Task: estimate the LAK result for L1₂-ordered Pt3Ag (-1.6% strain applied along the [001] axis) (remark: doubtful).
Answer: density of states within about 0.2 eV of the Fermi energy 0.936 states/eV per atom

Task: estimate the HSEsol result for CaAgZnSi2 in I-4m2 (+1.5% biaxial strain in the (001) plane).
Answer: density of states within about 0.2 eV of the Fermi energy 0.158 states/eV per atom, E_strained − E_unstrained 4.156 meV per atom and mean in-plane normal stress in the tension-positive convention 2.288 GPa

Q: What does optB88-vdW give for Ag3Al in Pmm2, orthorhombic (remark: doubtful: the k-mesh, or the interpolation on it, may be too coarse)?
A: The density of states within about 0.2 eV of the Fermi energy is 0.315 states/eV per atom.

Task: estimate the r2SCAN result for NbV3Ni2 in Fmm2, orthorhombic.
Answer: density of states within about 0.2 eV of the Fermi energy 1.105 states/eV per atom

Q: What does BLYP give for Al4N2PSb in Pm?
A: The density of states within about 0.2 eV of the Fermi energy is 0.117 states/eV per atom.

When unstrained TaC (Fm-3m) is measured, the plasma energy is 7.9 eV (fit to optical phase data).
Q: What does r2SCAN give for B1 tantalum monocarbide ([001], [110] shear strain component = +0.75%)?
A: The density of states within about 0.2 eV of the Fermi energy is 0.301 states/eV per atom, the average band velocity magnitude at E_F is 9.909 10⁵ m/s, the free-carrier plasma energy averaged over all directions is 8.469 eV, the (ρλ)_avg over directions is 6.946 10⁻¹⁶ Ω m², the E_strained − E_unstrained is 0.384 meV per atom and the shear stress is 1.501 GPa.

Task: estimate the PBEsol result for ErPtP in F-43m, cubic.
Answer: density of states within about 0.2 eV of the Fermi energy 2.466 states/eV per atom, average band velocity magnitude at E_F 0.633 10⁵ m/s, near-E_F spin polarization -91.93 %, maximum local spin moment 2.684 μB, elastic modulus C11 150.0 GPa and elastic modulus C12 94.90 GPa

Task: estimate the HSE06 result for ZrCdIn2 in P4/mmm, tetragonal.
Answer: density of states within about 0.2 eV of the Fermi energy 0.262 states/eV per atom, Hill shear modulus 48.72 GPa, aggregate Young's modulus Y (VRH) 123.2 GPa, elastic modulus C11 147.5 GPa, elastic modulus C12 53.98 GPa and elastic modulus C13 55.74 GPa

Task: estimate the HSE06 result for Ta2Nb3CN4 in P3m1.
Answer: density of states within about 0.2 eV of the Fermi energy 0.196 states/eV per atom

Task: estimate the SCAN result for TaNi2Cu in Pmmm, orthorhombic.
Answer: density of states within about 0.2 eV of the Fermi energy 0.686 states/eV per atom and average band velocity magnitude at E_F 3.795 10⁵ m/s

Q: What does WC give for Ti2CoGa in F-43m, cubic?
A: The density of states within about 0.2 eV of the Fermi energy is 0.872 states/eV per atom, the average band velocity magnitude at E_F is 1.488 10⁵ m/s, the near-E_F spin polarization is 99.21 % and the maximum local spin moment is 1.192 μB.

Task: estimate the r2SCAN+rVV10 result for BeAg2SnTe4 in I-42m, tetragonal.
Answer: density of states within about 0.2 eV of the Fermi energy 0.102 states/eV per atom

Q: What does r2SCAN give for Ir2ZnGe in Fm-3m, cubic?
A: The density of states within about 0.2 eV of the Fermi energy is 0.373 states/eV per atom, the average band velocity magnitude at E_F is 3.634 10⁵ m/s, the free-carrier plasma energy averaged over all directions is 4.464 eV and the (ρλ)_avg over directions is 18.23 10⁻¹⁶ Ω m².

Q: What does r2SCAN give for BaAu2GaGe in I-4m2, tetragonal (-2.25% (110) biaxial strain)?
A: The density of states within about 0.2 eV of the Fermi energy is 0.429 states/eV per atom, the E_strained − E_unstrained is 4.791 meV per atom and the mean in-plane normal stress in the tension-positive convention is -1.480 GPa.

Q: What does optB88-vdW give for Ti2NbIn in P4/mmm, tetragonal?
A: The density of states within about 0.2 eV of the Fermi energy is 1.031 states/eV per atom and the average band velocity magnitude at E_F is 3.155 10⁵ m/s.

Q: What does PBEsol give for scandium monoselenide in P6_3/mmc, hexagonal?
A: The density of states within about 0.2 eV of the Fermi energy is 0.444 states/eV per atom.